Computed values

Formula & Space group & System & Theory & Remark & Result & expt. \\
\hline
Cs4Au6S5 & P31m & uniaxial [11-20] strain of -1.5% & PBEsol & - & energy relative to the unstrained cell 0.235 meV/atom; uniaxial stress, positive in tension -0.154 GPa & - \\
ZrSi2O6 & C222 & uniaxial [010] strain of -1% & PBEsol & - & volume 17 Å³ per atom & - \\
Pb3HfSn2O9 & Cmmm & - & MACE-MPA-0 (machine-learned potential) & - & volume 14 Å³ per atom & - \\
CoNiSi2 & Pmn21 & - & PBE & - & volume 12 Å³ per atom & - \\
K2Ni2Nb4O13 & C2/m & - & PBE+U & - & lattice constant a 15.90 Å; lattice constant b 3.958 Å; lattice constant c 9.610 Å; β of the conventional cell 99.50 ° & - \\
Bi3SbTe6 & - & 2D sheet, uniaxial strain of +2.4% parallel to the shortest primitive vector, no Poisson relaxation & HSE06@PBE & - & calculated band gap 1.1 eV & - \\
SbFeO3 & P4mm & - & HSEsol & - & largest spin moment on one atom 4.068 μB & - \\
ZrSiC2 & R3m & ε_biax = +1.5% in the (0001) plane & PBE0 & - & calculated band gap 2.5 eV & - \\
Sr2TiNbO6 & P4/mmm & ε_biax = +1.6% in the (100) plane & CHGNet 0.3.0 (machine-learned potential) & - & energy relative to the unstrained cell 5.081 meV/atom; mean in-plane stress, positive in tension 3.845 GPa & - \\
AgIn & P4/mmm & ε_biax = +2.4% in the (001) plane & LDA & - & lattice constant a 3.113 Å; lattice constant c 4.008 Å; density 9.521 g/cm³; mean distance to the nearest neighbour 2.977 Å; shortest distance from In to its first shell of neighbours 2.977 Å; longest distance from In to its first shell of neighbours 3.113 Å & - \\
TiVO4 & I-4m2 & started as Pmn21 & MACE-MPA-0 (machine-learned potential) & - & energy relative to the P21/c structure 5.59 meV/atom & - \\
YAl4N5 & R-3m & - & SevenNet-0 (machine-learned potential) & - & shear modulus (Hill average) 80.83 GPa; Young's modulus (Hill average) 216.7 GPa; elastic constant C11 347.4 GPa; elastic constant C12 176.7 GPa; elastic constant C13 110.6 GPa; elastic constant C33 565.2 GPa & - \\
TiSi2O6 & C222 & C222 order with 33% unlike pairs & LDA & - & formation energy -3.2 eV per atom & - \\
MgSiO3 & C2/m & -1% biaxial strain in the (001) plane & PBEsol & doubtful & hole mass (harmonic mean over directions) 2.843 m_e & - \\
RuCo7 & Amm2 & uniaxial [010] strain of +1% & SevenNet-l3i5 (machine-learned potential) & - & energy relative to the unstrained cell 0.980 meV/atom; uniaxial stress, positive in tension 2.743 GPa & - \\
Pd12Sn3Sb & Pmm2 & - & r2SCAN & - & density 11.31 g/cm³; mean distance to the nearest neighbour 2.786 Å; lattice constant a 5.756 Å; lattice constant b 9.272 Å; lattice constant c 4.828 Å; mean distance from the Pd site to its 12 nearest neighbours 2.838 Å & - \\
Ni2PCl & P-4m2 & - & PBE & - & formation energy -0.2 eV per atom & - \\
InTe & - & 2D sheet & r2SCAN & without LO-TO splitting & highest zone-center phonon frequency 206 cm⁻¹ & - \\
ScSn2BiO6 & Amm2 & - & LAK & doubtful: it includes the strain energy of another functional's geometry & formation energy -1.8 eV per atom & - \\
LiPdCu & Imma & - & PBEsol & - & volume 15 Å³ per atom & - \\
ZnSiN2 & R-3m & +1.8% shear deformation between [0001] and [11-20] & r2SCAN & - & mean distance to the nearest neighbour 1.979 Å; shortest distance from Si to its first shell of neighbours 1.915 Å; longest distance from Si to its first shell of neighbours 1.915 Å & - \\
rock-salt TiN & Fm-3m & - & LAK & - & volume 10 Å³ per atom & volume = 9.49 Å³/atom (diffraction) \\
In3GaTe4 & I422 & ε_biax = +3% in the (001) plane & PBE & - & lattice constant a 8.705 Å; lattice constant c 7.080 Å; density 5.723 g/cm³; mean distance to the nearest neighbour 3.024 Å; shortest distance from In to its first shell of neighbours 2.853 Å; longest distance from In to its first shell of neighbours 3.649 Å & - \\
ZrN & P6_3/mmc & -1.5% biaxial strain parallel to (11-20), zero out-of-plane strain & PET-MAD-S 1.6 (machine-learned potential) & - & lowest optical phonon at the zone centre (negative if imaginary) 179.4 cm⁻¹ & - \\
NbW2MoSe8 & Imm2 & ε_biax = +1.5% in the (010) plane & GFN1-xTB (tight binding) & - & density of states within about 0.4 eV of the Fermi level 0.318 states/eV per atom; energy relative to the unstrained cell 4.453 meV/atom; mean in-plane stress, positive in tension 2.389 GPa & - \\
rutile VO2 & P4_2/mnm & ε_biax = -0.5% in the (001) plane & r2SCAN & doubtful & lattice constant a 4.547 Å; lattice constant c 2.785 Å; density 4.784 g/cm³; mean distance to the nearest neighbour 1.902 Å; shortest distance from O to its first shell of neighbours 1.902 Å; longest distance from O to its first shell of neighbours 1.919 Å & unstrained VO2 (C4 (rutile type), P42/mnm): density = 4.65 g/cm³; unstrained VO2 (P42/mnm): a = 4.517, c = 2.872 Å (diffraction) \\
BVCSn & R3m & - & PBE+D3(BJ) & - & formation energy 0.2 eV per atom & - \\
rhombohedral BaTiO3 & R3m & +4.5% biaxial strain in the (0001) plane, other dimensions held & GW (G0W0@LDA) & - & calculated band gap 4.5 eV & unstrained BaTiO3 (tetragonal, P4mm): band gap = 3.3 eV \\
AlB2-type CaSi2 & - & - & PBE+D3(BJ) & doubtful & mean Fermi velocity 6.505 10⁵ m/s & - \\
chalcopyrite BeSiN2 & I-42d & uniaxial [001] strain of +1.2% & PET-OMat-S+D3(BJ) (machine-learned potential) & - & energy relative to the unstrained cell 1.222 meV/atom; uniaxial stress, positive in tension 3.912 GPa & - \\
Sr3NbRu2O9 & Cmmm & - & MACE-MPA-0 (machine-learned potential) & - & lowest optical phonon at the zone centre (negative if imaginary) -65.77 cm⁻¹ & - \\
CdCoF4 & Cmmm & - & PBEsol & - & net magnetic moment 0.5 μB per atom & - \\